r2SCAN meta-GGA gives Ba on the Cs site in rocksalt CsCl (1 out of 16) a lattice parameter a of 6.968 Å, a mean distance between the dopant and its 6 nearest neighbours of 3.139 Å and a volumetric strain based on volume per atom of -1.742 %.
DFT (PBEsol) predicts that LiScO2 in I41/amd has a lattice parameter a of 4.176 Å and a lattice constant c of 9.214 Å. Experiment gives LiScO2 (I41/amd) a = 4.179, c = 9.361 Å (powder, synchrotron X-ray diffraction).
PBE+D3(BJ) predicts that Bi substituting for Mo (site 2 of 2) in WMo2ReS8 in Pmm2 (1 in 4) has a lattice parameter a of 3.283 Å, a b lattice parameter of 11.74 Å, a lattice constant c of 5.638 Å, a mean distance between the dopant and its 6 nearest neighbours of 2.626 Å and a volumetric strain based on volume per atom of 5.225 %.
DFT (PBE) gives CoPdSi2 in P2_1/m a lattice parameter a of 5.415 Å, a b lattice parameter of 3.288 Å, a lattice constant c of 5.999 Å, a mass per unit volume of 6.889 g/cc, a mean nearest-neighbour distance of 2.328 Å and a lattice angle β of the conventional cell of 90.97 °.
DFT (PBE) predicts that Mg substituting for Ti in HfTiC2 in R-3m (1 in 7) has a lattice parameter a of 3.205 Å, a lattice constant c of 15.54 Å, a mean distance between the dopant and its 6 nearest neighbours of 2.306 Å and a volumetric strain based on volume per atom of 1.154 %.
DFT (PBE) predicts that Te substituting for S (site 1 of 4) in 8H-ZnS in P63mc (1 in 24) has a lattice parameter a of 3.871 Å, a lattice constant c of 25.31 Å, a mean distance between the dopant and its 4 nearest neighbours of 2.585 Å and a volumetric strain based on volume per atom of 1.715 %.
r2SCAN meta-GGA gives a substitutional Sr impurity in body-centered cubic Rb (1 out of 32) a lattice parameter a of 5.709 Å, a mean distance between the dopant and its 8 nearest neighbours of 4.837 Å and a volumetric strain based on volume per atom of -1.852 %.
DFT (PBEsol) gives Cl substituting for O in baddeleyite-type NbNO in P21/c (1 in 8) a lattice parameter a of 5.064 Å, a b lattice parameter of 5.045 Å, a lattice constant c of 5.249 Å, a mean distance between the dopant and its 3 nearest neighbours of 2.380 Å and a volumetric strain based on volume per atom of 4.040 %.
DFT (PBE) predicts that Bi substituting for Se (site 2 of 3) in Pb4SnSe5 in R-3m (6.67% Bi) has a lattice parameter a of 4.388 Å, a lattice constant c of 53.84 Å, a mean distance between the dopant and its 6 nearest neighbours of 3.188 Å and a volumetric strain based on volume per atom of 1.047 %.
r2SCAN meta-GGA predicts that Ag on the Pt site (6-fold site) in BaPt5 in P6/mmm (with 6.67% silver) has a lattice parameter a of 5.578 Å, a lattice constant c of 4.349 Å, a mean distance between the dopant and its 6 nearest neighbours of 2.759 Å and a volumetric strain based on volume per atom of 0.632 %.
DFT (PBE) gives Ge3As4 in P-43m a lattice parameter a of 5.524 Å.
PBE+D3(BJ) gives Br on the I site (next to 3 Mn) in PbMnI4 in R-3m (1 out of 16) a lattice parameter a of 4.245 Å, a lattice constant c of 41.73 Å, a mean distance between the dopant and its 3 nearest neighbours of 2.774 Å and a volumetric strain based on volume per atom of -0.961 %.
DFT (PBEsol) gives In on the Ag site in AgAl3 in C2/m (1 out of 9) a lattice parameter a of 5.034 Å, a b lattice parameter of 2.897 Å, a lattice constant c of 9.209 Å, a mean distance between the dopant and its 12 nearest neighbours of 2.909 Å and a volumetric strain based on volume per atom of 1.425 %.
DFT (PBEsol) predicts that Zn substituting for Ag in beta-AgI in P63mc (25% Zn) has a lattice parameter a of 4.701 Å, a lattice constant c of 7.040 Å, a mean distance between the dopant and its 4 nearest neighbours of 2.787 Å and a volumetric strain based on volume per atom of 0.511 %.
DFT (PBE) gives Mg on the Al site (site 1 of 4) in GaAl2N3 in P3m1 (with 25% magnesium) a lattice parameter a of 3.175 Å, a lattice constant c of 15.72 Å, a mean distance between the dopant and its 4 nearest neighbours of 2.065 Å and a volumetric strain based on volume per atom of 3.903 %.
r2SCAN meta-GGA gives Heusler NbRu2Al a lattice parameter a of 6.155 Å, a mass per unit volume of 9.171 g/cc, a mean nearest-neighbour distance of 2.665 Å and a shortest nearest-neighbor distance of 2.665 Å. In experiments on it, a = 6.15 Å (295 K, powder X-ray diffraction).
DFT (PBE) predicts that O substituting for N in In2NP in P3m1 (1 in 9) has a lattice parameter a of 3.913 Å, a lattice constant c of 6.393 Å, a mean distance between the dopant and its 4 nearest neighbours of 2.405 Å and a volumetric strain based on volume per atom of 0.991 %.
DFT (PBE) predicts that Zn on the B site in calcite-type AlBO3 (1 out of 8) has a lattice parameter a of 4.573 Å, a lattice constant c of 13.91 Å, a mean distance between the dopant and its 3 nearest neighbours of 1.798 Å and a volumetric strain based on volume per atom of 3.047 %.
DFT (PBEsol) predicts that SnSi11 in P1 has a lattice parameter a of 3.909 Å, a b lattice parameter of 6.765 Å, a lattice constant c of 10.34 Å, a mass per unit volume of 2.804 g/cc, a mean nearest-neighbour distance of 2.364 Å and a Sn–neighbour distance averaged over the 4 closest atoms of 2.540 Å.
DFT (PBEsol) predicts that Cd on the Ga site in A15 Nb3Ga in Pm-3n (with 25% cadmium) has a lattice parameter a of 5.149 Å, a mean distance between the dopant and its 12 nearest neighbours of 2.947 Å and a volumetric strain based on volume per atom of 1.867 %.
r2SCAN meta-GGA predicts that Zn on the Si site in A15 Cr3Si (with 12.5% zinc) has a lattice parameter a of 4.478 Å, a mean distance between the dopant and its 12 nearest neighbours of 2.524 Å and a volumetric strain based on volume per atom of 0.406 %.
r2SCAN meta-GGA gives Si substituting for Ga (site 2 of 2) in LiCuGa2Se4 in I-4 (1 in 8) a lattice parameter a of 5.718 Å, a lattice constant c of 11.05 Å, a mean distance between the dopant and its 4 nearest neighbours of 2.448 Å and a volumetric strain based on volume per atom of 0.624 %.
DFT-LDA predicts that Se substituting for As in InAlPAs in R3m (1 in 7) has a lattice parameter a of 4.044 Å, a lattice constant c of 19.95 Å, a mean distance between the dopant and its 4 nearest neighbours of 2.594 Å and a volumetric strain based on volume per atom of 0.491 %.
DFT (PBEsol) gives B2 IrAl in Pm-3m a lattice parameter a of 2.991 Å. When it is measured, a = 2.983 Å (powder).